Ba3NiO9Ta2 (P-3m1, no. 164) by r2SCAN+U -> volume per atom 13.6 A^3/atom [measured: volume = 13.53 Å³/atom (diffraction)]
(151) Ca2Pd2Sb surface (Fdd2, no. 43) by r²SCAN -> surface formation energy 0.81 J m⁻²
Ga2O8V3 (C2/c, no. 15) by r2SCAN+U -> heat of formation -2.36 eV atom⁻¹
As4Hf3Li (P2/c, no. 13) by r²SCAN -> G 65 GPa, Young's modulus 160 GPa
HfTeS (P-3m1) by r2SCAN+rVV10 -> magnetization M 0.00 μB per atom
As5La (P21/m, no. 11) by r²SCAN -> volume per atom 25.0 A^3/atom
AgInTe4Zn2 (I-42m, no. 121) by r2SCAN+rVV10 -> elongation of the Wulff shape 1, Wulff shape flatness 1.009, fraction of the Wulff shape covered by the predominant {hkl} family 58 %, area-weighted mean surface energy from the Wulff construction 0.42 J m⁻², 5 nm particle formation energy -0.315 eV atom⁻¹, Wulff crystal sphericity 0.92
Ba2Ga (Pnma) by vdW-DF3-opt2 -> magnetization M 0.00 μB per atom
Ca3O7Zr2 (Cmcm, no. 63) by G₀W₀@r2SCAN -> one-shot GW band gap 5.77 eV
(010) IrY2 surface (Pnma, no. 62) by r²SCAN -> adsorption energy of the undissociated CH4 molecule with the r²SCAN meta-GGA -0.15 eV
Al3Sc2Zn3 (Pmmm, no. 47) by r2SCAN+rVV10 -> volume per atom 16.5 A^3/atom
(110) Co3Fe13 surface (P4/mmm, no. 123) by RPBE -> RPBE adsorption energy of O -0.642 eV
In2SnBr6 (R3), (2-1-13) surface by r2SCAN+rVV10 -> surface formation energy 0.20 J m⁻²
B7CrFe8Li16O32 (P1, no. 1) by r2SCAN+U -> calculated Eg 0.93 eV
Ca4Nb2O9 (P21/c, no. 14) by HSE -> magnetization M 0.00 μB per atom
CaHf15O31 (P1) by r2SCAN+rVV10 -> G 95 GPa, Young's modulus 246 GPa